[MS2] AlMoB MAB phase (remark: doubtful: it includes the strain energy of another functional's geometry): formation energy = -0.4 eV per atom [experiment: formation enthalpy -132 kJ/mol (layered orthorhombic AlMoB, ceramic, 298 K, thermal analysis and calorimetry with literature data for MoB and Al)]
[MACE-MPA-0 (machine-learned potential)] NiCoIrSi6 [Imm2]: formation energy = -0.5 eV per atom
[PBEsol] Sc2Pt3Si2 (scandium platinum silicide) [Pbam]: formation energy = -1.2 eV per atom
[PBEsol] Cd5Zn2S7 [R3m]: formation energy = -0.6 eV per atom
[PET-OMAD-S (machine-learned potential)] ordered SnS1.5Se0.5 [Ima2]: formation energy = -0.4 eV per atom
[SevenNet-l3i5 (machine-learned potential)] Mn9AgIr2N3 [P-3m1]: formation energy = -0.2 eV per atom
[r2SCAN+D3(BJ)] Bi2Sb6SeSTe10 [Pm] (remark: doubtful: it includes the strain energy of another functional's geometry): formation energy = -0.2 eV per atom
[r²SCAN] Sn4C3Ge [R3m] (remark: doubtful: it includes the strain energy of another functional's geometry): formation energy = 0.7 eV per atom
[r²SCAN] In4NPAs2 [Cm] (remark: doubtful: it includes the strain energy of another functional's geometry): formation energy = -0.2 eV per atom
[PBEsol] intermetallic SrCa3Pd4In2 [P1]: formation energy = -0.7 eV per atom
[PBE] Hf2Nb4B5 [C2]: formation energy = -0.5 eV per atom
[rVV10] MnPSe3 [C2/m], sheet, 1 layer (remark: not the ground state): formation energy = -0.1 eV per atom